Calculated properties

| Crystal | Symmetry | Case | Method | Remark | Result | measured |
|---|---|---|---|---|---|---|
| La₂AuCuGe₂ | P3m1 | - | PBEsol | - | enthalpy of formation -0.77 eV/atom | - |
| Co₂AgAl | P3m1 | +1% uniaxial strain along [1-100] | PBEsol+DMFT | - | calculated E_gap 0.00 eV | - |
| Hf3CuAl3Si2 | P-62m | - | r2SCAN | - | mean atomic volume 16.1 Å3/atom | - |
| Pt2NiAl3 | R3m | -0.5% biaxial strain in the (11-20) plane | SevenNet-l3i5 (machine-learned potential) | - | mean atomic volume 17.0 Å3/atom | - |
| Hg2SSe | P-4m2 | - | PBEsol | - | lowest zone-centre optic mode frequency (negative when imaginary) 20.29 cm^-1 | - |
| AgAlC₄N₄ | P-43m | - | PET-OMat-S (machine-learned potential) | - | enthalpy of formation 0.19 eV/atom | - |
| BaPdSi2 | R-3m | - | r2SCAN | - | density of states within about 0.2 eV of the Fermi energy 0.337 states/eV per atom; avg. Fermi velocity v_F 5.735 10⁵ m/s; ħω_p (directional average) 4.059 eV; ω_p (basal plane) 4.602 eV; free-carrier plasma energy in the c direction 2.661 eV; direction-averaged ρλ 20.75 10⁻¹⁶ Ω m² | - |
| CsLuTeSe | R3m | - | PBEsol | - | elastic stiffness c33 72.90 GPa; elastic stiffness c44 21.02 GPa; Poisson's ratio ν_H in the Hill approximation 0.253; isotropic aggregate V_P 3.111 km s⁻¹; v_t (polycrystal) 1.790 km s⁻¹; Debye temperature (elastic) 184.2 K | - |
| HfAuCu | P4/nmm | - | r2SCAN | - | ρ 14.50 g/cm³; average nearest-neighbour interatomic distance 2.696 Å; lattice parameter a 3.437 Å; lattice constant c 8.508 Å; mean Au-site bond distance (CN = 10) 2.873 Å | - |
| tin(IV) oxide (SnO₂) | Pnma | - | PBEsol | - | enthalpy of formation -1.61 eV/atom | SnO2 (tetragonal, P42/mnm): formation enthalpy = -577.63 kJ/mol (298 K) |
| In₂Al₂P₃As | P-4m2 | +3% uniaxial strain along [110] | HSE06 | - | calculated smallest direct gap 1.797 eV; ΔE vs. the undeformed cell 5.130 meV atom⁻¹; stress along the uniaxial loading direction (positive for tension) 2.403 GPa | - |
| scheelite-type barium tungsten oxide | I4₁/a | +3% biaxial strain in the (001) plane, other dimensions held | r2SCAN | - | ΔE vs. the undeformed cell 13.15 meV atom⁻¹; mean in-plane stress σ_∥ (positive = tensile) 3.816 GPa | - |
| Hf₂TiC₃ | I4/mmm | - | r2SCAN+rVV10 | - | density of states within about 0.2 eV of the Fermi energy 0.122 states/eV per atom | - |
| Hg₃NCl₃ | Pm | - | HSE06 | - | calculated E_gap 1.67 eV | - |
| lead diselenide (PbSe₂) | I4/mcm | - | r2SCAN | doubtful: the cell may not be fully relaxed; without LO-TO splitting | top zone-centre optical mode 271 cm^-1 | - |
| Ag2LaYSe4 | P2/m | - | PBEsol | - | enthalpy of formation -1.18 eV/atom | - |
| MgCdSi₂S₆ | R3 | - | PBEsol | - | enthalpy of formation -0.74 eV/atom | - |
| Sr₂CN₂BrI | Cm | on the lattice of Ba2CN2BrI | PBEsol | without LO-TO splitting | top zone-centre optical mode 1973 cm^-1 | - |
| In2S2Se | Immm | - | rev-vdW-DF2 | - | Debye temperature (elastic) 246.8 K | - |
| B₄P₂AsSb | Pmm2 | at 20 GPa | AM05 | - | calculated smallest direct gap 0.688 eV | - |
| CsKMg₂Sb₂ | P4mm | - | PET-OMat-S+D3(BJ) (machine-learned potential) | - | mean atomic volume 33.5 Å3/atom | - |
| β-PbO2 | P42/mnm | - | LDA | without LO-TO splitting | top zone-centre optical mode 668 cm^-1 | highest zone-centre phonon = 653 cm⁻¹ (Raman) |
| CuSnBi | P63mc | - | HSE06 | - | mean atomic volume 25.0 Å3/atom | - |
| Re₃S₅Te | Cm | - | r2SCAN+D3(BJ) | - | average bond length from Re to its 6 closest atoms 2.450 Å | - |